Computed values

With r²SCAN with spin–orbit coupling, we obtain for holes in barium carbonate in Pmmn, No. 59 a 300 K Seebeck coefficient when doped to 1e+18 carriers per cubic centimeter of 658 μV/K, a 300 K Seebeck coefficient when doped to 1e+19 carriers per cubic centimeter of 460 μV/K, a 300 K Seebeck coefficient when doped to 1e+20 carriers per cubic centimeter of 267 μV/K and a 300 K Seebeck coefficient when doped to 1e+21 carriers per cubic centimeter of 109 μV/K. With HSE06 with spin–orbit coupling, we obtain for electrons in Ti2SnO6 in P-31m, No. 162 a peak thermoelectric power factor per relaxation time at 300 K of 7.5 ×10¹⁰ W/(m K² s), a peak thermoelectric power factor per relaxation time at 600 K of 20 ×10¹⁰ W/(m K² s) and a peak thermoelectric power factor per relaxation time at 900 K of 38 ×10¹⁰ W/(m K² s). Calculations on holes in Ba3Sr2CaTe6 in C2/m, No. 12 with HSE06 with spin–orbit coupling yield a 600 K Seebeck coefficient when doped to 1e+18 carriers per cubic centimeter of 556 μV/K, a 600 K Seebeck coefficient when doped to 1e+19 carriers per cubic centimeter of 360 μV/K, a 600 K Seebeck coefficient when doped to 1e+20 carriers per cubic centimeter of 177 μV/K and a 600 K Seebeck coefficient when doped to 1e+21 carriers per cubic centimeter of 51 μV/K. Calculations on ZrNbO4 in C2/m, No. 12 with DFT-r2SCAN (remark: has imaginary modes) yield a minimum phonon frequency (negative if imaginary) of -112 cm⁻¹, a largest phonon frequency in the Brillouin zone of 919 cm⁻¹ and a maximum ωLO(Γ) of 919 cm⁻¹. Calculations on CsInAl2I8 in R-3 with r²SCAN+rVV10 yield a largest phonon frequency in the Brillouin zone of 361 cm⁻¹ and a maximum ωLO(Γ) of 361 cm⁻¹. Calculations on Ca3GeSe4 in Pmm2, No. 25 (T = 300 K) with r²SCAN+rVV10 yield a third-order force as a percentage of the second-order force for classical thermal displacements of 21, a 100 × τ_4ph⁻¹/τ_total⁻¹ for heat-carrying modes of 16 and a wave-like tunneling share of κL in percent of 11. With DFT-r2SCAN, we obtain for copper(I) sulfate in C2/c, No. 15 an average on-site harmonic force constant for copper of 120 N/m, an average on-site harmonic force constant for sulfur of 1108 N/m and an average on-site harmonic force constant for oxygen of 346 N/m. With DFT-r2SCAN, we obtain for La3AgSiS7 in P6_3, No. 173 (T = 300 K) a median heat-carrier MFP of 34 nm, a κ-weighted median phonon speed of 2.3 km/s and a median relaxation time τ of the heat carriers of 16 ps. With DFT-r2SCAN, we obtain for PdRhO2 in R-3m, No. 166 a room-temperature resistivity of 13.0 uOhm cm. In the lab, PdRhO2 (R-3m) shows a resistivity of 10 μΩ cm (in the basal plane, 300 K, ion-beam-patterned bar). With DFT-r2SCAN, we obtain for strontium hafnate in R-3c, No. 167 a dNN(Hf–O) of 2.08 Å and a dNN(Sr–O) of 2.54 Å. With r²SCAN+U, we obtain for MgCoO2 in P2_1/m, No. 11 (T = 300 K) an intragrain lattice thermal conductivity along a for a grain size of 100 nm of 7.3 W/(m K), a lattice contribution to the thermal conductivity along b within one grain of size 100 nm of 11 W/(m K) and a lattice thermal conductivity κL of an individual 100 nm crystallite along the c axis of 8.1 W/(m K). With PBEsol+U, we obtain for Ba2V3O9 in P2_1, No. 4 a longitudinal e_max of 0.33 C/m2, a maximum longitudinal piezoelectric strain coefficient of 10.1 pC/N, a maximum shear piezoelectric response d_shear of 21.1 pC/N, a piezoelectric voltage constant g33 maximized over crystal orientation of 59.4 mV m/N, a (k_t²)_max of 0.6 % and a highest thickness-shear piezoelectric coupling K² of 4.0 %. Calculations on KY2CuS4 in Cmcm, No. 63 (T = 600 K) with DFT-r2SCAN yield a phonon thermal conductivity along the a axis of 2.0 W/(m K), a κL along b of 1.2 W/(m K) and a LTC along the c-axis of 1.4 W/(m K). With HSE06 with spin–orbit coupling, we obtain for holes in Cs2HgF4 in I4/mmm, No. 139 a peak thermoelectric power factor per relaxation time at 300 K of 24 ×10¹⁰ W/(m K² s), a peak thermoelectric power factor per relaxation time at 600 K of 51 ×10¹⁰ W/(m K² s) and a peak thermoelectric power factor per relaxation time at 900 K of 68 ×10¹⁰ W/(m K² s). With r²SCAN with spin–orbit coupling, we obtain for holes in lithium antimonate in Pnna, No. 52 a peak thermoelectric power factor per relaxation time at 300 K of 9.3 ×10¹⁰ W/(m K² s), a peak thermoelectric power factor per relaxation time at 600 K of 20 ×10¹⁰ W/(m K² s) and a peak thermoelectric power factor per relaxation time at 900 K of 24 ×10¹⁰ W/(m K² s). Calculations on electrons in sodium triniobate in Ibam, No. 72 with r²SCAN with spin–orbit coupling yield a peak thermoelectric power factor per relaxation time at 300 K of 8.3 ×10¹⁰ W/(m K² s), a peak thermoelectric power factor per relaxation time at 600 K of 18 ×10¹⁰ W/(m K² s) and a peak thermoelectric power factor per relaxation time at 900 K of 26 ×10¹⁰ W/(m K² s).